Crystal	Symmetry	Case	Functional	Result	experiment
Ir$_{3}$Pd$_{3}$GeSi$_{2}$	P$\bar{6}$, #174	-	DFT (PBE)	electronic density of states near the Fermi level (within about 0.2 eV) 0.660 states/eV per atom	-
L10 NiFe	P4/mmm	-	DFT (r2SCAN)	electronic density of states near the Fermi level (within about 0.2 eV) 0.552 states/eV per atom; ⟨v$_{F}$⟩ 5.474 10⁵ m/s; spin polarization near the Fermi level -52.66 %; maximum site-projected spin moment 2.843 μB	NiFe (alloy, Fm-3m): ordered moment 2.6 μB (for Fe, neutron diffuse scattering)
Li-Ag-In compound Li$_{2}$AgIn	F$\bar{4}$3m, #216	-	DFT (r2SCAN)	electronic density of states near the Fermi level (within about 0.2 eV) 0.309 states/eV per atom; ⟨v$_{F}$⟩ 10.82 10⁵ m/s; VRH shear modulus G 21.45 GPa; polycrystalline Young's modulus (Hill) 56.10 GPa; C11 59.43 GPa; C12 43.19 GPa	-
Ge$_{9}$C	Cm, #8	+3% (010) biaxial strain	DFT (r2SCAN)	electronic density of states near the Fermi level (within about 0.2 eV) 0.060 states/eV per atom	-
Ag-Au-Cu-Sn compound Ag$_{4}$AuCuSn$_{2}$	Amm2, #38	-	WC	electronic density of states near the Fermi level (within about 0.2 eV) 0.269 states/eV per atom	-
Mo$_{2}$Ti$_{2}$CN$_{3}$	Imm2, #44	-	WC	electronic density of states near the Fermi level (within about 0.2 eV) 0.358 states/eV per atom	-
Ta-Ru-Ir-Co compound TaRuIrCo	Pmmm, #47	-0.5% (100) biaxial strain	DFT (PBEsol)	electronic density of states near the Fermi level (within about 0.2 eV) 0.822 states/eV per atom; ⟨v$_{F}$⟩ 4.039 10⁵ m/s; energy relative to the unstrained structure 0.885 meV per atom; ⟨σ$_{∥}$⟩ (tension positive) -2.146 GPa	-
AlTiO₃	R3c	-	DFT (PBE)	electronic density of states near the Fermi level (within about 0.2 eV) 0.484 states/eV per atom; spin polarization near the Fermi level 99.96 %; maximum site-projected spin moment 0.883 μB	-